[DFT-r2SCAN] cubic Cu6SnMoS8 (F-43m, No. 216), at 6 GPa: calculated band gap Eg = 0.84 eV
[DFT-PBEsol] wurtzite GaAs, +1.8% shear strain between [0001] and [1-100]: harmonic average of the effective mass of holes over crystal directions = 0.071 m_e, median energy of optical excitations = 3.538 eV, energy difference ΔE with respect to the unstrained lattice = 0.776 meV per atom, σ_shear = 0.600 GPa; vs observed: unstrained GaAs (F-43m): hole mass 0.5 m_e (averaged)
[DD-RSH-CAM] trigonal CdTiWO6 (P-31c, No. 163): calculated lowest direct bandgap = 5.027 eV
[PET-MAD-S 1.6 (machine-learned potential)] monoclinic ordered In0.1Ga0.1Al0.8As0.4P0.6 (Pm, No. 6): frequency of the lowest Γ-point optical mode (negative values denote imaginary frequencies) = 51.01 cm-1
[DFT-r2SCAN] rhombohedral RaSiCl6 (R-3, No. 148) (remark: doubtful): harmonic average of the effective mass of holes over crystal directions = 2.815 m_e
[MACE-MPA-0 (machine-learned potential)] Pb2BO3Br (P321): cell volume per atom = 21.1 Å³/atom
[rVV10] Pd2Se3 (R-3m), at 3 GPa: DOS within ~0.2 eV of EF = 0.563 states/eV per atom
[HISS] monoclinic C10H8As3O6Ta (C2, No. 5): calculated band gap Eg = 2.67 eV
[MACE-MPA-0 (machine-learned potential)] tetragonal Ta12Cu3Ni (I4/mmm, No. 139): cell volume per atom = 16.6 Å³/atom
[EAM (force field)] monoclinic W16AgAu (C2/m, No. 12): cell volume per atom = 16.2 Å³/atom
[MACE-MPA-0 (machine-learned potential)] orthorhombic ScCuO3 (Pbcm, No. 57): heat of formation = -2.09 eV per atom
[vdW-DF-cx] NaCl-type GaTe, +0.75% uniaxial strain along [001]: calculated band gap Eg = 0.00 eV; vs observed: unstrained GaTe (monoclinic layered, C2/m): band gap 1.66 eV (photoluminescence)
[HSE06+D3] SrIn2O4 (R-3m): incompressibility = 107 GPa
[evGW@r²SCAN] C6H10O3 (P32), at 8 GPa: calculated band gap Eg = 8.48 eV
[MACE-MPA-0 (machine-learned potential)] tetragonal ordered PtNiGe0.5Si0.5 (P4mm, No. 99): heat of formation = -0.49 eV per atom
[DFT-PBEsol] FeCo2Ni9 (P4/mmm), at 4 GPa: cell parameter a = 3.449 Å, c lattice constant = 10.36 Å, mass density = 9.462 g/cm^3, average nearest-neighbour interatomic distance = 2.434 Å, distance from cobalt to the closest atom in its first coordination shell = 2.430 Å, longest Co bond length in the first coordination shell = 2.442 Å
[DFT-HSE06] Ca8BiAsTe4Br2 (C222): calculated band gap Eg = 1.45 eV
[LAK] cubic LaFeO3: DOS within ~0.2 eV of EF = 0.235 states/eV per atom, spin polarization near EF = -21.54 %, maximum atom-resolved spin moment = 4.051 Bohr magnetons; vs observed: LaFeO3 (Pnma): ordered moment 4 μB (for Fe, 290 K, neutron powder diffraction)
[PET-OMat-S (machine-learned potential)] Mg2BeCd3S6 (P3m1): cell volume per atom = 23.2 Å³/atom
[DFT-PBEsol] trigonal PbGe8Si3 (P3m1, No. 156): calculated band gap Eg = 0.00 eV
[PBEsol+DMFT] Ti4Mo3 (Cm), -2% biaxial strain in the (010) plane: largest screened d-shell local moment in the paramagnetic phase = 0.182 Bohr magnetons, instantaneous d-shell moment (maximum over sites) = 1.754 Bohr magnetons, QP mass enhancement = 1.157
[GFN1-xTB (tight binding)] monoclinic Si5Ge6C (Pm, No. 6): DOS within ~0.4 eV of EF = 0.137 states/eV per atom
[DFT (LDA)] rhombohedral TiVMo2O6 (R3, No. 146) (remark: doubtful): total magnetic moment per atom = 0.10 Bohr magnetons per atom
[DFT-HSE06] In7PAs4Sb2 (R3m): calculated band gap Eg = 0.00 eV